Crystal  Symmetry  System  measured  Method  Remark  Result
AgCuS  Cmcm  -  AgCuS (room-temperature orthorhombic (beta), Cmc21): band gap = 1.25 eV (powder, 300 K, diffuse reflectance)  M05-2X  -  calculated largest eigenvalue gap in the neighborhood of the Fermi level 3.697 eV; calculated occupied-unoccupied gap 3.697 eV
MgCd₂Sn₃O₆  P1  In_Cd center (site 1 of 2), 1 in 4  -  HSE06+D3(BJ)  -  calculated largest eigenvalue gap in the neighborhood of the Fermi level 2.086 eV; calculated occupied-unoccupied gap 0.000 eV
BaLa₂FeS₅  I4/mcm  -  -  r2SCAN+rVV10  -  calculated largest eigenvalue gap in the neighborhood of the Fermi level 0.248 eV; calculated occupied-unoccupied gap 0.086 eV
BiGaO₃  P2₁/c  neutral V_Ga center, 40-atom cell  -  r2SCANh  -  calculated largest eigenvalue gap in the neighborhood of the Fermi level 1.996 eV; calculated occupied-unoccupied gap 0.938 eV; cell spin magnetic moment 1 Bohr magnetons; largest on-site spin moment 0.202 Bohr magnetons
Cd5ZnS3Te3  Cm  neutral Te-on-Cd antisite (site 4 of 5), 36-atom cell  -  r²SCAN  -  calculated largest eigenvalue gap in the neighborhood of the Fermi level 0.627 eV; calculated occupied-unoccupied gap 0.627 eV
bixbyite Sc₂O₃  -  Br_O center, 1 in 24  undoped Sc2O3 (Ia-3): band gap = 6.0 eV (approximate)  DD-RSH-CAM  -  calculated largest eigenvalue gap in the neighborhood of the Fermi level 4.216 eV; calculated occupied-unoccupied gap 2.557 eV; cell spin magnetic moment 1 Bohr magnetons; largest on-site spin moment 0.148 Bohr magnetons
Ga₇N₂P₃As₂  P1  O_N center (site 2 of 2), 1 in 4  -  r2SCAN+D3(BJ)-ATM  -  calculated largest eigenvalue gap in the neighborhood of the Fermi level 0.275 eV; calculated occupied-unoccupied gap 0.000 eV
InGa₅AlSb₇  Cm  neutral Alᵢ center, 28-atom cell  -  HSE  -  calculated largest eigenvalue gap in the neighborhood of the Fermi level 0.527 eV; calculated occupied-unoccupied gap 0.000 eV
Cs2NaTlF6  Fm-3m  -  -  SCAN  -  calculated largest eigenvalue gap in the neighborhood of the Fermi level 4.276 eV; calculated occupied-unoccupied gap 4.276 eV
MgMoN₂  P6₃/mmc  -  -  DD-r2SCANH  -  calculated largest eigenvalue gap in the neighborhood of the Fermi level 1.200 eV; calculated occupied-unoccupied gap 1.200 eV
SrCaMgPSb  Cc  neutral Ca_Sr center, 30-atom cell  -  CAM-B3LYP  -  calculated largest eigenvalue gap in the neighborhood of the Fermi level 4.235 eV; calculated occupied-unoccupied gap 4.235 eV
ordered Sn₀.₅Ge₀.₅O₂  C2/m  neutral V_Ge center, 36-atom cell  -  GGA-PBEsol  doubtful  calculated largest eigenvalue gap in the neighborhood of the Fermi level 1.831 eV
ordered In₀.₇₅Al₀.₂₅Sb  Amm2  -  -  HSE  -  calculated largest eigenvalue gap in the neighborhood of the Fermi level 0.691 eV; calculated occupied-unoccupied gap 0.691 eV
YScN₂  C2/m  neutral Scᵢ center, 32-atom cell  -  HSE  -  calculated largest eigenvalue gap in the neighborhood of the Fermi level 1.313 eV; calculated occupied-unoccupied gap 0.000 eV
6H-SiC  -  Cl_C center (site 1 of 3), 1 in 24  undoped SiC (6-layer polytype, P63mc): band gap = 3.02 eV (an indirect gap, less the exciton's binding energy, at 4.2 K, by photoluminescence)  r²SCAN  doubtful: the cell, or its vacuum, may be too small for this result  calculated largest eigenvalue gap in the neighborhood of the Fermi level 0.543 eV
chalcopyrite CuBS₂  -  Sn_B center, 1 in 8  CuBS2 (I-42d): optical gap = 3.61 eV (at an unstated temperature, by diffuse reflectance, on a powder)  mBJ  -  calculated largest eigenvalue gap in the neighborhood of the Fermi level 0.989 eV; calculated occupied-unoccupied gap 0.000 eV